Computed values

cubic double perovskite Ba₂YNbO₆(110), film thickness 12.0 Å | LAK | EA: 2.78 eV
pyrite-type PdSe₂ | PBE | density of states within about 0.4 eV of the Fermi energy: 0.562 states/eV per atom
β1-Ni₃Si, neutral interstitial H (Hᵢ), 32-atom simulation cell | PBE | density of states within about 0.4 eV of the Fermi energy: 0.484 states/eV per atom
CuGeAs (F-43m), neutral Cu vacancy, 24-atom cell | LDA | density of states within about 0.4 eV of the Fermi energy: 0.309 states/eV per atom
HfCl₄ (hafnium chloride) (#13) | PET-MAD-S 1.6+D3(BJ) (machine-learned potential) | V/N: 27.2 Å³/atom; vs lab value: volume = 27.35 Å³/atom (diffraction)
CsInSe3 (P21/c), (100) surface, 8.0 Å film | PBEsol | EA: 2.94 eV
intermetallic CuZr₂, (001)-oriented slab, t ≈ 11 Å, outermost Zr atoms replaced with Al | r2SCAN | calculated band-gap energy: 0.00 eV
NaLiSe (sodium lithium selenide) (#216) | SevenNet-l3i5 (machine-learned potential) | V/N: 22.8 Å³/atom